Computed values

CoGe4 in P3121 was studied in r²SCAN+rVV10, where its formation energy equals 0.06 eV atom⁻¹. Within MACE-MPA-0 (machine-learned potential), Sn4PbZnSe6 in C2/m is found to have a formation energy of -0.43 eV atom⁻¹. Within r²SCAN, In6Co in P4/mmm (+1% uniaxial strain along [100]) is found to have a lattice constant c of 8.085 angstrom, a crystal density of 7.649 g/cm^3, a ⟨d_NN⟩ of 2.826 angstrom, a shortest In–neighbor distance in the first coordination shell of 2.681 angstrom, a distance from indium to the furthest atom in its first coordination sphere of 3.409 angstrom and an average Poisson strain of -0.311 %. Within LDA, GaFe5Ti4 in P4/mmm (remark: doubtful: it includes the strain energy of another functional's geometry) is found to have a formation energy of -0.49 eV atom⁻¹. Within MACE-MPA-0 (machine-learned potential), Al5InNSb5 in P3m1 (remark: without LO-TO splitting) is found to have a highest optical phonon frequency at Γ of 684 cm^-1. Within r²SCAN, CuMg3Ba4 in P4/mmm is found to have a formation energy of 0.01 eV atom⁻¹. In experiments on TaSi2 (P6422), a = 4.782, c = 6.569 Å (CrSi2 type, hexagonal) and the density is 9.07 g/cm³ (C40). C40 TaSi2 in P6422 was studied in r²SCAN, where its unit-cell edge length a equals 4.783 angstrom, its lattice constant c equals 6.555 angstrom, its crystal density equals 9.094 g/cm^3 and its ⟨d_NN⟩ equals 2.567 angstrom. Within HSE06, AuCsS2 in Cmcm is found to have a volume per atom of 38.5 Å^3/atom. CdZnSSe in R3m was studied in GGA-PBEsol, where its formation energy equals -0.65 eV atom⁻¹. Within BEEF-vdW, Sn3AlY12 in P4/mmm is found to have a volume per atom of 28.0 Å^3/atom. Within GGA-PBEsol, Bi2NiMn6 in P-62m (remark: doubtful) is found to have a near-E_F spin polarization of 20.52 %. Within BLYP, In3AuAl2Sb6 in Pmm2 is found to have a calculated bandgap of 0.00 eV. ZrPtGe2 in P4/nmm was studied in SCAN, where its volume per atom equals 16.9 Å^3/atom. Within r²SCAN+rVV10, NiPtF2 in R-3m (+3.6% biaxial strain in the (0001) plane, other dimensions held) is found to have a calculated bandgap of 0.00 eV. Experimentally, In3U (Pm-3m) has a volume of 24.35 Å³/atom (diffraction). Within rVV10, In3U in Pm-3m (remark: not the ground state) is found to have a volume per atom of 25.7 Å^3/atom. Within HSE06, GaAu2Se3 in Cc is found to have an electronic density of states near the Fermi level (within about 0.4 eV) of 0.340 states/eV per atom.